NbSnSeS3 (space group Pm, No. 6) | DFT-LDA | density of states within about 0.4 eV of the Fermi energy 0.374 states/eV per atom
HfSeTe (space group P-6m2, No. 187), hafnium-site tantalum (TaHf) (next to 6 Se), 1 of 8 replaced | DFT-LDA | density of states within about 0.4 eV of the Fermi energy 0.568 states/eV per atom
WSn3O8 (space group Pmmm, No. 47) | GGA-PBEsol | density of states within about 0.4 eV of the Fermi energy 0.322 states/eV per atom
ZrWAlC (space group P-6m2, No. 187), zirconium-site niobium (NbZr), 1 of 8 replaced | GGA-PBEsol | density of states within about 0.4 eV of the Fermi energy 0.481 states/eV per atom
theta-Al2Cu (space group I4/mcm, No. 140), neutral copper vacancy defect (VCu), 24 atoms/cell | PBE+D3(BJ) | density of states within about 0.4 eV of the Fermi energy 0.363 states/eV per atom
Ti2AlCu (space group P4/mmm, No. 123), neutral nitrogen interstitial (N_i), 32 atoms/cell | GGA-PBEsol | density of states within about 0.4 eV of the Fermi energy 0.894 states/eV per atom
TiVSi2 (space group Pmm2, No. 25) | GGA-PBEsol | density of states within about 0.4 eV of the Fermi energy 0.629 states/eV per atom
WMoGeSi3 (space group P4mm, No. 99), molybdenum-site rhenium (ReMo), 1 of 4 replaced | DFT-LDA | density of states within about 0.4 eV of the Fermi energy 0.167 states/eV per atom
TaTi2C2Si (space group P-6m2, No. 187) | GGA-PBE | density of states within about 0.4 eV of the Fermi energy 0.369 states/eV per atom
TiMo3S8 (space group P-6m2) | PBE+D3(BJ) | density of states within about 0.4 eV of the Fermi energy 0.136 states/eV per atom
YAg2 (space group I4/mmm, No. 139), yttrium-site tantalum (TaY), 1 of 9 replaced | GGA-PBE | density of states within about 0.4 eV of the Fermi energy 0.405 states/eV per atom
cubic perovskite SrCrO3 (space group Pm-3m, No. 221), neutral strontium vacancy defect (VSr), 40 atoms/cell | r²SCAN (remark: doubtful) | density of states within about 0.4 eV of the Fermi energy 0.461 states/eV per atom
Au5Sb (space group R32, No. 155), antimony-site lead (PbSb), 1 of 4 replaced | GGA-PBEsol (remark: doubtful) | density of states within about 0.4 eV of the Fermi energy 0.291 states/eV per atom
WN (space group P6_3mc, No. 186), nitrogen-site carbon (CN), 1 of 18 replaced | GGA-PBE | density of states within about 0.4 eV of the Fermi energy 0.668 states/eV per atom
Nb4FeSi (space group P4/mcc, No. 124) | r2SCAN+rVV10 | density of states within about 0.4 eV of the Fermi energy 0.949 states/eV per atom
Fe2P (space group P4/nmm, No. 129) | AM05 | density of states within about 0.4 eV of the Fermi energy 0.997 states/eV per atom | spin polarization P close to the Fermi level -52.54 % | maximum atom-resolved spin moment 1.758 μ_B [experimental value: Fe2P (P-62m): ordered moment 1.7 μB (single crystal, for Fe, 77 K, polarized neutron diffraction at liquid-nitrogen temperature)]
HfTi5N6 (space group C2/m, No. 12) | vdW-DF-C09 | density of states within about 0.4 eV of the Fermi energy 0.397 states/eV per atom
Si2CGe (space group R3m, No. 160), neutral carbon vacancy defect (VC), 28 atoms/cell | r²SCAN | density of states within about 0.4 eV of the Fermi energy 0.161 states/eV per atom
LaPdGa6 (space group P4/mmm), neutral La vacancy, 32-atom cell | r²SCAN | density of states within about 0.4 eV of the Fermi energy 0.309 states/eV per atom
Ti3Ta3Ru4Cu2 (space group P-3m1, No. 164), titanium-site scandium (ScTi) (14-fold site), Sc doping level: 16.7% | PW91 | density of states within about 0.4 eV of the Fermi energy 0.586 states/eV per atom
LuGa3 (space group Pm-3m), neutral Lu-on-Ga antisite, 32-atom cell | r²SCAN | density of states within about 0.4 eV of the Fermi energy 0.338 states/eV per atom
FeB-type HfSi (space group Pnma, No. 62) | r²SCAN | density of states within about 0.4 eV of the Fermi energy 0.253 states/eV per atom
MgMnGe (space group P4/nmm) | GGA-PBE | density of states within about 0.4 eV of the Fermi energy 0.561 states/eV per atom | spin polarization P close to the Fermi level -18.64 % | maximum atom-resolved spin moment 2.219 μ_B [experimental value: ordered moment 3.3 μB (powder, for Mn, 2 K, neutron diffraction)]
Ta2NbCN2 (space group Amm2) | GGA-PBE (remark: doubtful: the average over energy may be far from the value at the Fermi level itself, and can even change the other way) | density of states within about 0.4 eV of the Fermi energy 0.238 states/eV per atom
YIr2Si2 (space group I4/mmm, No. 139) | GGA-PBE | density of states within about 0.4 eV of the Fermi energy 0.320 states/eV per atom
Nb2CAl (space group R-3m), Ga substituting for Al, 14.3% Ga | DFT-LDA | density of states within about 0.4 eV of the Fermi energy 0.532 states/eV per atom
NbTi3C4 (space group R-3m, No. 166), carbon-site chlorine (ClC) (next to 6 Ti), 1 of 16 replaced | SCAN | density of states within about 0.4 eV of the Fermi energy 0.285 states/eV per atom
Al6N5P (space group P3m1, No. 156), neutral nitrogen vacancy defect (VN) (site 2 of 5), 36 atoms/cell | PBE+D3(BJ) | density of states within about 0.4 eV of the Fermi energy 0.160 states/eV per atom
FePtNi6 (space group Fm-3m), neutral Ni-on-Pt antisite, 32-atom cell | GGA-PBEsol | density of states within about 0.4 eV of the Fermi energy 1.170 states/eV per atom | spin polarization P close to the Fermi level -59.86 % | net spin magnetisation per cell 28.81 μ_B | maximum atom-resolved spin moment 2.982 μ_B
TiV3Mn4B4 (space group Amm2, No. 38) | GGA-PBEsol | density of states within about 0.4 eV of the Fermi energy 0.854 states/eV per atom | spin polarization P close to the Fermi level 2.66 % | maximum atom-resolved spin moment 0.416 μ_B
Nb2Cr2CN (space group P4mm, No. 99) | DFT-LDA | density of states within about 0.4 eV of the Fermi energy 0.468 states/eV per atom
KCo2In9 (space group P6/mmm, No. 191) | GGA-PBEsol | density of states within about 0.4 eV of the Fermi energy 0.317 states/eV per atom